Calculated properties

formula; space group; experimental value; functional; volume [Å³ per atom]
rhombohedral silver tantalate; R3c; volume = 12.10 Å³/atom (diffraction); HSE06 hybrid DFT; 12
lithium platinum boride Li2Pt3B; P4332; volume = 12.84 Å³/atom (diffraction); AM05; 13
MoSi2-type OsAl2; -; -; revPBE+D3; 13
tetragonal SrC2; I4/mmm; volume = 19.09 Å³/atom (diffraction); LAK; 19
Ag1 Bi1 P2 Se6; R-3; volume = 25.30 Å³/atom (293 K, diffraction); vdW-DF3-opt2; 25
Cs2AgF4; Cmce; Cs2AgF4 (I4/mmm): volume = 21.27 Å³/atom (diffraction); revPBE; 25
L12 TaRh3; -; volume = 14.38 Å³/atom (diffraction); MS2; 14
Mg3Cd; P63/mmc; -; HSE06+D3; 20